Compound & Symmetry & System & Method & Remark & Result & experiment \\
\hline
InN & F$\bar{4}$3m & 5 GPa & vdW-DF3-opt2 & - & theoretical E$_g$ 0.00 eV & InN (zincblende, F-43m) at ambient pressure: band gap 0.61 eV (direct) \\
Zn2SnGeN4 & I-4 & - & AK13 & - & theoretical E$_g$ 1.43 eV & - \\
KBa$_2$TaO$_5$ & Immm & - & DFT-LDA & doubtful: it includes the strain energy of another functional's geometry & E$_f$ -2.96 eV/atom & - \\
SnGeTe2 & Pm & - & HSE & - & alloy formation enthalpy from the R3m parent compounds GeTe and SnTe 19.61 meV atom⁻¹ & - \\
Hf$_4$C$_3$N & Pm$\bar{3}$m & - & GGA-PBEsol & - & E$_f$ -1.28 eV/atom & - \\
Fr$_2$Tl$_2$I$_3$Br & Pm & uniaxial strain ∥ [001]: +2% & GGA-PBEsol & - & strain energy per atom 0.548 meV atom⁻¹; uniaxial tensile stress (negative in compression) 0.187 GPa & - \\
Hf$_2$PbC MAX phase & - & (0001) plane strained biaxially by +0.75% & r²SCAN & without LO-TO splitting & top zone-centre optical mode 574 cm-1 & - \\
BiSbOS2 & P4/nmm & - & HSE06+D3(BJ) & - & theoretical E$_g$ 0.54 eV & - \\
stannite Cu$_2$HgGeS$_4$ & I$\bar{4}$2m & - & GAM & - & volume 21.4 Å³ per atom & volume 19.84 Å³/atom (diffraction) \\
Al$_2$PAs & P3m1 & +2.4% (0001) biaxial strain, out-of-plane dimension fixed & GFN1-xTB (tight binding) & - & frequency of the lowest Γ-point optical mode (negative values denote imaginary frequencies) 72.52 cm-1 & - \\
NaO & P$\bar{6}$2m & - & HSE06+BSE & - & lowest direct exciton binding energy 3.468 eV & - \\
InAlB2P4 & Pmm2 & - & HSE & - & theoretical E$_g$ 1.08 eV & - \\
MgScZr$_2$N & P4/mmm & cell parameters taken from MgScTi$_2$N & r²SCAN & - & mean nearest-neighbour distance 2.301 Å; mean distance d$_{avg}$ of the 2 nearest atoms from the Zr site 2.103 Å & - \\
Zr$_4$AsN$_2$S & P$\bar{6}$m2 & - & MACE-MPA-0 (machine-learned potential) & - & c$_{44}$ 100.1 GPa; Hill-averaged Poisson ratio 0.268; polycrystalline longitudinal sound velocity 6.267 km/s; aggregate shear-wave velocity V$_S$ 3.530 km/s; Debye temperature derived from elastic moduli 466.9 K & - \\
Cs2AgCl & P4/mmm & - & r²SCAN & - & volume 39.3 Å³ per atom & - \\
ZrCu$_6$Al & P4/mmm & - & r²SCAN & - & density of states within about 0.2 eV of the Fermi energy 0.517 states/eV per atom & - \\
MnAlPb & Pnma & - & HSEsol & - & volume 21.0 Å³ per atom & - \\
AlGa3GeO8 & Cm & - & DD-r2SCANH & - & theoretical E$_g$ 6.16 eV & - \\
In$_2$Al$_2$N$_3$P & Cm & - & HSE & - & E$_f$ -0.45 eV/atom & - \\
HfTiSi & P$\bar{6}$2m & - & r2SCAN+rVV10 & - & density of states within about 0.2 eV of the Fermi energy 0.461 states/eV per atom & - \\
Ca$_2$PtGaO$_6$ & R$\bar{3}$ & 16 GPa & r²SCAN & without LO-TO splitting & top zone-centre optical mode 833 cm-1 & - \\
Pd$_2$In & R3m & - & r2SCAN+D3(BJ)-ATM & - & E$_f$ -0.29 eV/atom & Pd2In (Pnma): formation enthalpy -181.2 kJ/mol (powder, 320 K, liquid-tin solution calorimetry) \\
LiBiCl6 & P312 & - & HSE & - & frequency of the lowest Γ-point optical mode (negative values denote imaginary frequencies) -59.42 cm-1 & - \\
CrRh$_4$ & I4/mmm & - & MACE-MPA-0 (machine-learned potential) & without LO-TO splitting & top zone-centre optical mode 241 cm-1 & - \\